Computed values

WC run on Sr2NbTiO6 (space group P4/mmm) finished: mean density of states in a window of roughly ±0.2 eV centred on EF = 0.183 states/eV per atom
GGA-PBE run on InFeCrO4 (space group R3m) finished: spin polarisation of the electronic states near the Fermi level = -54.58 %, highest spin magnetic moment among all atomic sites = 3.712 Bohr magnetons
GGA-PBEsol run on Fe3C (space group Pnma), +1.5% biaxial strain in the (100) plane, other dimensions held finished: calculated energy gap = 0.00 eV [experimental value: unstrained Fe3C (Pnma): band gap = 0 eV (a metal, no gap)]
LDA run on calcium-ferrite-type CaCo2O4 finished: formation energy from the elements = -1.98 eV atom⁻¹
PBE+D3(BJ) run on ZrVS4 (space group P-3m1) finished: formation energy from the elements = -1.24 eV atom⁻¹
r2SCAN+rVV10 run on Ga4O (space group P-43m) finished: mean density of states in a window of roughly ±0.2 eV centred on EF = 0.552 states/eV per atom
r2SCAN+rVV10 run on Hf2Zr2SnS10 (space group P-3m1), -0.75% (0001) biaxial strain finished: calculated energy gap = 1.02 eV
PET-OMat-S (machine-learned potential) run on beta-brass (CuZn) (space group Pm-3m) finished: shear modulus (VRH average) = 33.03 GPa, Hill-averaged Young's modulus = 90.42 GPa, elastic constant C11 = 122.7 GPa, elastic constant C12 = 110.7 GPa, elastic constant C44 = 83.53 GPa, Poisson's ratio (Voigt–Reuss–Hill average) = 0.369 [experimental value: shear modulus = 36.9 GPa (298 K, Hill average of single-crystal elastic constants, ultrasonic), C11 = 127.9 GPa (beta-brass, single crystal, 298 K, ultrasonic pulsing), C12 = 109.7 GPa (experiment), C44 = 82.2 GPa (beta-brass, single crystal, 298 K, ultrasonic pulsing), Poisson's ratio = 0.356 (298 K, adiabatic, Hill average of single-crystal elastic constants, ultrasonic); CuZn (bcc): Young's modulus = 98.067 GPa (polycrystal)]
PET-OMat-S (machine-learned potential) run on Pt3PdGeSi3 (space group Pm) finished: shear modulus (VRH average) = 56.79 GPa, Hill-averaged Young's modulus = 151.9 GPa, Poisson's ratio (Voigt–Reuss–Hill average) = 0.338, vL (polycrystal) = 4.538 km s⁻¹, vt (polycrystal) = 2.246 km s⁻¹, Debye characteristic temperature from elastic data = 300.1 K
r²SCAN run on Nb4TaVC2N4 (space group Cm) finished: calculated energy gap = 0.00 eV
GGA-PBE run on WMo3N4 (space group P2/m), ε_[010] = +3%, uniaxial finished: maximum first-shell bond length around tungsten = 2.181 Å, avg. transverse strain εT = -0.698 %
GGA-PBEsol run on NaSbO2 (space group P4mm), +2% (110) biaxial strain (remark: doubtful) finished: ε(0) = 20.4
bond-order (force field) run on ZnTe (space group P6422), (0001) biaxial strain, ε∥ = +2.25%, ε⊥ = 0 (remark: doubtful: it relaxed to a cell whose proportions differ from the given one's by over 8%; without LO-TO splitting) finished: top zone-centre optical mode = 239 cm-1 [experimental value: unstrained ZnTe (zinc blende, F-43m): highest zone-centre phonon = 177 cm⁻¹ (single crystal, 300 K, off-resonance Raman)]
SevenNet-0 (machine-learned potential) run on Si finished: average volume per atom = 20.4 Å3/atom [experimental value: volume = 20.02 Å³/atom (300 K, diffraction)]
MS2 run on PbGe2SnTe5 (space group P3m1), P3m1-ordered, unlike-pair fraction 40% (remark: doubtful: it includes the strain energy of another functional's geometry) finished: energy per atom referenced to the P3m1-ordered phase with 20% unlike pairs = 6.419 meV atom⁻¹
GGA-PBE run on Zr3GeO8 (space group Pmmm), ε_[010] = +1%, uniaxial finished: calculated energy gap = 1.23 eV
LDA run on Ta2WGe6 (space group C222), ε_[100] = -4.5%, uniaxial finished: mean density of states in a window of roughly ±0.2 eV centred on EF = 0.332 states/eV per atom
GGA-PBEsol run on Cr3Fe3Ni2C2 (space group P-4m2), under uniaxial strain of +1.6% in the [110] direction, other dimensions fixed (remark: doubtful) finished: mean density of states in a window of roughly ±0.2 eV centred on EF = 1.074 states/eV per atom, spin polarisation of the electronic states near the Fermi level = -21.66 %, highest spin magnetic moment among all atomic sites = 1.722 Bohr magnetons, strain energy per atom = 2.625 meV atom⁻¹, uniaxial stress σ (positive in tension) = 5.470 GPa
GGA-PBE run on HfReS2Se2 (space group P-6m2), +2.4% (0001) biaxial strain finished: mean density of states in a window of roughly ±0.2 eV centred on EF = 0.365 states/eV per atom
SevenNet-0 (machine-learned potential) run on BaSrZr2O6 (space group Pmm2) finished: compression modulus = 144 GPa
GGA-PBEsol run on In6P5As (space group Pm), (001) biaxial strain, ε∥ = +3%, ε⊥ = 0 finished: average nearest-neighbor distance ⟨dNN⟩ = 2.587 Å, min. In–1NN distance = 2.573 Å, maximum first-shell bond length around indium = 2.668 Å
PET-MAD-S 1.6 (machine-learned potential) run on In2Ga3Sb5 (space group R3m) (remark: without LO-TO splitting) finished: top zone-centre optical mode = 215 cm-1
GW (G0W0@LDA) run on CsRbCl2 (space group P4/mmm), +2% biaxial strain in the (001) plane finished: calculated lowest direct band-gap energy E_dir = 7.234 eV
GGA-PBEsol run on Ga3TeS2, nanosheet finished: electron affinity χ = 4.08 eV
LDA run on cubic BaZrO3 (space group Pm-3m), ε_[111] = +0.8%, uniaxial finished: lowest optical phonon frequency at Γ (imaginary shown as negative) = 97.65 cm-1, average high-frequency dielectric constant = 4.928 [experimental value: unstrained BaZrO3 (Pm-3m): electronic permittivity = 4]
PBE+U run on Eu4Co3Ga16 (space group P4/mmm) finished: lattice parameter a = 6.142 Å, lattice parameter c = 11.40 Å
PET-MAD-S 1.6 (machine-learned potential) run on InGaS2 (space group P4/mmm) finished: average volume per atom = 20.2 Å3/atom
PBE+D3(BJ) run on TaNbS2Se2 (space group P3m1) finished: ρ_calc = 6.831 g/cm3, average nearest-neighbor distance ⟨dNN⟩ = 2.508 Å, lattice parameter a = 3.360 Å, lattice parameter c = 12.33 Å, average distance from the Nb site to its 6 nearest neighbors = 2.529 Å
MS2 run on cubic perovskite SrCoO3, ferromagnetic finished: mean density of states in a window of roughly ±0.4 eV centred on EF = 0.708 states/eV per atom, spin polarisation of the electronic states near the Fermi level = -76.32 %, highest spin magnetic moment among all atomic sites = 1.906 Bohr magnetons [experimental value: SrCoO3 (cubic perovskite, Pm-3m): ordered moment = 2.1 μB (polycrystal, for Co, electrochemical synthesis)]
PBE+D3 run on MgTe (space group Fm-3m), at 3 GPa finished: average volume per atom = 24.5 Å3/atom [experimental value: MgTe (P63mc) at ambient pressure: volume = 32.42 Å³/atom (diffraction)]
PBE+U run on RbCoGaF6 (space group Imma) finished: lattice parameter a = 7.321 Å, unit-cell edge length b = 7.453 Å, lattice parameter c = 10.37 Å
LDA run on InPS4 (space group I-4) finished: average volume per atom = 22.6 Å3/atom [experimental value: volume = 23.87 Å³/atom (diffraction)]